Simulation summary

Sc2CO in P4/mmm was studied in DFT (r2SCAN), where its bulk resistivity at room temperature equals 19 μΩ-cm.

BaAg2GeSi in I4mm was studied in DFT (r2SCAN), where its bulk resistivity at room temperature equals 18 μΩ-cm.

Measurements on Hf2InC (P63/mmc) find a resistivity of 20 μΩ cm (polycrystal, 295 K). Within DFT (r2SCAN), hafnium indium carbide MAX phase in P63/mmc is found to have a bulk resistivity at room temperature of 13 μΩ-cm.

BaCaAs in I4/mmm was studied in DFT (PBEsol), where its bulk resistivity at room temperature equals 55 μΩ-cm.

Within DFT (r2SCAN), SrPd2Ag3 in P6/mmm is found to have a bulk resistivity at room temperature of 7 μΩ-cm.

In experiments on ScS (Fm-3m), the resistivity is 20 μΩ cm (300 K). Within DFT (r2SCAN), ScS (scandium monosulfide) in P63/mmc is found to have a bulk resistivity at room temperature of 48 μΩ-cm.

Within DFT (r2SCAN), Li2AgAl2 in R-3m is found to have a bulk resistivity at room temperature of 6 μΩ-cm.

Within DFT (PBEsol), Y3Ir3SiP2 in P-62m is found to have a bulk resistivity at room temperature of 32 μΩ-cm.